{"formula": "LiNbO2", "sg": "P63/mmc", "case": "at 16 GPa", "xc": "PBEsol", "remark": "without LO-TO splitting", "top optical phonon [cm⁻¹]": 756}
{"formula": "sodium azide", "sg": "R-3m", "xc": "LDA", "remark": "without LO-TO splitting", "top optical phonon [cm⁻¹]": 2302}
{"formula": "InSc3N4", "sg": "I4/mmm", "xc": "PET-OMAD-S (machine-learned potential)", "remark": "without LO-TO splitting", "top optical phonon [cm⁻¹]": 523}
{"formula": "B2 MgLa", "sg": "Pm-3m", "case": "-2% uniaxial strain along [001]", "xc": "PET-OMat-S (machine-learned potential)", "remark": "without LO-TO splitting", "top optical phonon [cm⁻¹]": 194}
{"formula": "NbAl", "sg": "I41/amd", "xc": "PET-OMAD-S (machine-learned potential)", "remark": "without LO-TO splitting", "top optical phonon [cm⁻¹]": 326}
{"formula": "FeSi-type RuSi", "sg": "P213", "xc": "PET-OMAD-S (machine-learned potential)", "remark": "without LO-TO splitting", "top optical phonon [cm⁻¹]": 434}
{"formula": "rhombohedral aluminium carbide", "xc": "PBEsol", "remark": "without LO-TO splitting", "top optical phonon [cm⁻¹]": 860, "experiment": "highest zone-centre phonon 864.4 cm⁻¹ (powder, Raman)"}
{"formula": "In2Cd", "sg": "Fm-3m", "xc": "r2SCAN", "remark": "without LO-TO splitting", "top optical phonon [cm⁻¹]": 117}